Task: estimate the PET-OMat-S (machine-learned potential) result for LaRhGe (I41md).
Answer: bulk modulus B0 91 GPa

Q: What does PBEsol give for As2GeRb2 (Ibam)?
A: The Debye temperature from elastic constants is 157.0 K.

Q: What does r2SCAN+D3(BJ)-ATM give for CaAlSiO4F (C2/c)?
A: The ΔHf is -3.5 eV per atom.
In experiments on it, the formation enthalpy is -2728 kJ/mol (298.15 K, thermodynamic retrieval using the calorimetric entropy).

Task: estimate the PBEsol result for cadmium silicon diphosphide (CdSiP2) (I-42d).
Answer: lowest zone-centre optic mode frequency (negative when imaginary) 63.92 cm^-1, average lattice thermal conductivity at 300 K 12.06 W m⁻¹ K⁻¹, lattice thermal conductivity perpendicular to the c axis at 300 K 12.45 W m⁻¹ K⁻¹, c-axis phonon thermal conductivity κph at T = 300 K 11.28 W m⁻¹ K⁻¹ and isotopically pure lattice thermal conductivity κ_pure at 300 K, averaged over x, y and z 12.42 W m⁻¹ K⁻¹
As measured, it has a thermal conductivity of 13.6 W/(m K) (295 K) and a thermal conductivity of 13.6 W/(m K) (chalcopyrite, single crystal).

Task: estimate the PET-OMAD-S (machine-learned potential) result for BaPdZn2 (R3m) (remark: without LO-TO splitting).
Answer: highest phonon wavenumber at q = 0 (without LO–TO splitting) 201 cm^-1

Task: estimate the PET-OMAD-S+D3(BJ) (machine-learned potential) result for AsLiPb (P4/nmm).
Answer: Hill-averaged shear modulus GH 23.22 GPa, isotropic Young's modulus in the Voigt–Reuss–Hill (VRH) scheme 60.23 GPa, elastic stiffness constant C11 81.82 GPa, elastic stiffness constant C12 35.25 GPa, elastic stiffness constant C13 32.73 GPa and elastic stiffness constant C33 80.10 GPa

Task: estimate the PBEsol result for Ga4PAsSb2 (R3m).
Answer: cell volume per atom 25 A^3/atom

Q: What does r2SCAN+D3(BJ) give for CdHg5Se2Te4 (Cm) (at 2 GPa)?
A: The calculated VBM–CBM gap is 0.0 eV.

Task: estimate the LDA result for Na4SSe (P4/mmm).
Answer: ΔHf -1.1 eV per atom

Task: estimate the EAM (force field) result for ZrPd3Au2 (Cmmm) (+2% biaxial strain in the (001) plane, other dimensions held).
Answer: lowest zone-centre optic mode frequency (negative when imaginary) 66.45 cm^-1

Task: estimate the r2SCAN result for rock-salt TaC (Fm-3m) (-0.8% biaxial strain in the (110) plane).
Answer: D(E) averaged from about 0.2 eV below to about 0.2 eV above EF 0.297 states/eV per atom, average vF 10.01 10⁵ m/s, direction-averaged ωp 8.507 eV, ρ × λ (directional average) 6.950 10⁻¹⁶ Ω m², E(ε) − E(0) 2.864 meV/atom and mean in-plane stress (negative in compression) -5.442 GPa
In the lab, unstrained TaC (Fm-3m) shows a plasma energy of 7.9 eV (fit to optical phase data).

Q: What does HSE06 give for AlAs4B3Ga2N2 (Cm)?
A: The cell volume per atom is 14 A^3/atom.

Task: estimate the r2SCAN+rVV10 result for CrSe4V (P2/m) (remark: doubtful: two programs disagree under rVV10).
Answer: net magnetization 0.5 μB/atom

Q: What does SevenNet-0 (machine-learned potential) give for F6SnSr (Fm-3m)?
A: The bulk modulus B0 is 52 GPa.

Q: What does r2SCAN give for CuHfNiPt (F-43m)?
A: The ρ is 14.06 g/cc, the nearest-neighbor distance averaged over all atoms is 2.669 Å, the cell parameter a is 6.164 Å and the mean Cu-site bond distance (CN = 8) is 2.669 Å.

Q: What does vdW-DF2 give for ClLi2RbSe (I4mm)?
A: The lowest zone-centre optic mode frequency (negative when imaginary) is 68.49 cm^-1.